Y2GeI2 (R-3m), neutral Ge vacancy, 35-atom cell, from the pure elements | r2SCAN+D3(BJ) (remark: doubtful: it includes the strain energy of another functional's geometry) | defect formation enthalpy ΔH_f 2.9 eV
AgCuLa (P-6m2, hexagonal), (11-20) surface plane, 9.2 Å thin film | PBE | theoretical band gap 0.0 eV
HfZrO4 (P21), (100) surface, 10.1 Å film | HSE06@PBE | CBM depth below vacuum 3.1 eV
rutile vanadium dioxide (P4_2/mnm, tetragonal), (001) surface plane, 5.7 Å thin film | LDA (remark: doubtful: it includes the strain energy of another functional's geometry) | surface energy σ 1.6 J/m²
zinc-blende GaN (F-43m), (110) surface, 8.0 Å film | BLYP | E_vac − E_VBM 5.6 eV; vs measured: GaN (P63mc): ionisation energy = 7.5 eV (p-type; sum of electron affinity and band gap)
FePd (P63/mmc) | MACE-MPA-0 (machine-learned potential) | average volume per atom 14 Å^3/atom
Cs5Sr2Bi3 (I4/mmm) | PBE | average volume per atom 53 Å^3/atom
CHf2N2Zr (Pm, monoclinic) | PBE | theoretical band gap 0.0 eV
Ge2SeSnTe2 (P3m1, trigonal) | PBE | frequency of the lowest Γ-point optical mode (negative values denote imaginary frequencies) 49.12 cm^-1
tantalum hemicarbide (Ta2C), slab cut parallel to the (10-10) plane, roughly 8 Å in thickness, outermost Ta sites occupied by Nb | PBE | work function φ 3.1 eV
wurtzite magnesium selenide, (11-20) surface plane, 8.4 Å thin film | PBEsol | average nearest-neighbor distance 2.516 Å | geometric slab thickness excluding atomic radii 6.671 Å | minimum distance between any two atoms 2.493 Å
cristobalite-type BPO4 (I-4), Cd substituting for B, 1 in 5 | vdW-DF-cx (remark: doubtful: it includes the strain energy of another functional's geometry) | ΔE_sub 6.1 eV
Sb4Se3Te3 (Cm, monoclinic), 2D slab, 1-layer slab | r2SCAN+D3(BJ) (remark: doubtful) | E_vac − E_VBM 5.0 eV
monoclinic ZrO2 (P21/c), (010) surface, 5.2 Å film | HSE06@PBE | theoretical minimum direct band gap 3.691 eV; vs measured: bulk ZrO2 (monoclinic, P21/c): smallest direct gap = 5.3 eV (electron energy loss spectroscopy)
Sn3SiGe4 (Cm), neutral Sn vacancy (site 3 of 3), 32-atom cell | HSE06 | theoretical energy of the lowest unoccupied state relative to the highest occupied state 0.000 eV
Si7Sn (R3m, rhombohedral), neutral tin self-interstitial, 32-atom simulation cell, Sn-rich chemical potentials | LDA (remark: doubtful: it includes the strain energy of another functional's geometry) | defect formation enthalpy ΔH_f 2.8 eV